crystal & space group & case & method & remark & result & measured \\
\hline
CaSn2Se3 & Immm & - & PBEsol & - & volume per atom 26 Å³ per atom & - \\
PdPtB & P2/m & +1.5% equibiaxial strain in (001) & HSE06 & - & calculated electronic band gap 0.0 eV & - \\
Hf2SSeTe2 & Pmm2 & at 1.5 GPa & r2SCAN & - & a 3.788 angstrom; cell length b 12.13 angstrom; c-axis lattice parameter 7.327 angstrom; mass density 7.133 g/cm^3; average nearest-neighbour interatomic distance 2.613 angstrom; shortest bond length from Se to its first coordination sphere 2.512 angstrom & - \\
CoNi3Ge2 & P3m1 & - & PBEsol & - & ΔH_f -0.3 eV/atom & - \\
Hg4SSe2Te & I-42m & - & TM & - & ΔH_f -0.1 eV/atom & - \\
Nb3Ru & Pm-3n & uniaxial strain ε = +1% along [111] & PET-OMAD-S (machine-learned potential) & - & strain energy per atom 0.831 meV/atom; uniaxial stress σ (positive in tension) 1.594 GPa & - \\
Sc6PtSe2 & P-62m & lattice parameters set to Sc6PtTe2 values & PBEsol & - & D(E) averaged from about 0.2 eV below to about 0.2 eV above E_F 1.264 states/eV per atom & - \\
Mo4Ru2NiAl9 & P4mm & - & HSE12s & - & calculated electronic band gap 0.0 eV & - \\
Zr2Zn3Al3 & Pmmm & +0.75% equibiaxial strain in (100) & PBEsol & - & D(E) averaged from about 0.2 eV below to about 0.2 eV above E_F 0.298 states/eV per atom; strain energy per atom 1.182 meV/atom; average in-plane stress (tensile positive) 1.659 GPa & - \\
CaLaFe4Si4 & P4/mmm & - & PBEsol & - & ΔH_f -0.6 eV/atom & - \\
LaMo2SiGeC & P4mm & - & PET-OMat-S (machine-learned potential) & without LO-TO splitting & ω_max(Γ) 500 cm^-1 & - \\
LuSc3C3 & Cc & - & r2SCAN+SOC & - & directionally averaged hole effective mass (harmonic mean) 0.186 m_0 & - \\
Ti4AlN3 & P63/mmc & - & HSE06 & - & calculated electronic band gap 0.0 eV & band gap 0 eV (a metal, no gap) \\
Sn3S4Se2 & - & sheet, +0.75% biaxial strain in its plane & WC & - & calculated direct gap E_g,dir 0.994 eV & - \\
Mo2IrCu2Pt3 & Pmm2 & - & PET-OMat-S (machine-learned potential) & - & bulk modulus B 231 GPa & - \\
CsPrCdSe3 & Cmcm & - & PBEsol & - & a 4.336 angstrom; cell length b 15.77 angstrom; c-axis lattice parameter 11.21 angstrom; mass density 5.400 g/cm^3; average nearest-neighbour interatomic distance 2.833 angstrom & a = 4.356, b = 15.747, c = 11.348 Å (153 K, diffraction, on the paper's own axes), density 5.318 g/cm³ (orthorhombic, 153 K, calculated from X-ray cell) \\
TiRhCoPb & F-43m & - & HSE06 & not the ground state & volume per atom 16 Å³ per atom & - \\
Sr2Rh2Fe & Immm & - & r2SCAN & not the ground state; doubtful: it includes the strain energy of another functional's geometry & ΔH_f -0.2 eV/atom & - \\
Na2TlSbO4 & I-42m & - & SevenNet-l3i5 (machine-learned potential) & doubtful: the cell is unstable against strain in DFT & Hill shear modulus 12.19 GPa; aggregate Young's modulus Y (VRH) 32.61 GPa; elastic stiffness constant C11 72.97 GPa; elastic stiffness constant C12 29.42 GPa; elastic stiffness constant C13 29.96 GPa; elastic stiffness constant C33 27.87 GPa & - \\
Sn3SSe3Te2 & P3m1 & - & rev-vdW-DF2 & - & ΔH_f -0.3 eV/atom & - \\
Rb2SCl4 & I4/mmm & - & AM05 & - & ΔH_f -1.3 eV/atom & - \\
CsCl-type CsBr & Pm-3m & (110) in-plane biaxial strain of -2.4%, no out-of-plane cell relaxation & HSE06 & - & calculated direct gap E_g,dir 5.671 eV; strain energy per atom 5.189 meV/atom; average in-plane stress (tensile positive) -0.880 GPa & unstrained CsBr (Pm-3m): band gap 7.3 eV \\
Sc2MnCuC & P4/mmm & - & LDA & not the ground state & net spin moment 0.0 μB per atom & - \\
C10H2I2O2S2 & P21/c & at 1.5 GPa & r2SCAN+D3(BJ) & - & a 3.923 angstrom; cell length b 6.598 angstrom; c-axis lattice parameter 20.73 angstrom; mass density 2.961 g/cm^3; average nearest-neighbour interatomic distance 1.393 angstrom; shortest bond length from O to its first coordination sphere 1.227 angstrom & C10H2I2O2S2 (P21/c): a = 4.168, b = 6.676 Å (single crystal, 93.1 K, single-crystal X-ray diffraction, on the paper's own axes) \\
CH2ClI & Pna21 & at 2 GPa & r2SCAN+D4 & - & CBM effective mass 1.15 m_0 & - \\
NbSBr2 & C2 & - & MACE-MPA-0+D3(BJ) (machine-learned potential) & - & Hill shear modulus 20.96 GPa; aggregate Young's modulus Y (VRH) 49.50 GPa; ν_H 0.181 & - \\
In3Al2P5 & R3m & - & PBEsol & - & lowest zone-center optical phonon frequency (negative if imaginary) 40.84 cm^-1; strong-absorption edge at α = 10 × 10⁴ cm⁻¹ 2.405 eV; spectral reflectance at 589 nm 34.14 %; refractive index at a wavelength of 589 nm 3.797; imaginary refractive index (589 nm) 0.225; refractive index at a wavelength of 193 nm 1.141 & - \\
CoNi7B4 & Cmm2 & - & optB86b-vdW & - & net spin moment 0.1 μB per atom & - \\
MgLaIrGe2 & F222 & ordered, space group F222 & r2SCAN & - & ΔH_f -0.7 eV/atom & - \\
Co7Au2 & P-31m & - & PBEsol & - & D(E) averaged from about 0.2 eV below to about 0.2 eV above E_F 0.968 states/eV per atom; spin polarization near the Fermi level -67.17 %; maximum local spin moment 1.672 μ_B & - \\
In4SbAs3Ge4S4 & R3m & - & r2SCAN & - & ΔH_f -0.2 eV/atom & - \\
Na3MoO4 & I-42m & - & HSE06 & - & maximum local spin moment 0.700 μ_B & - \\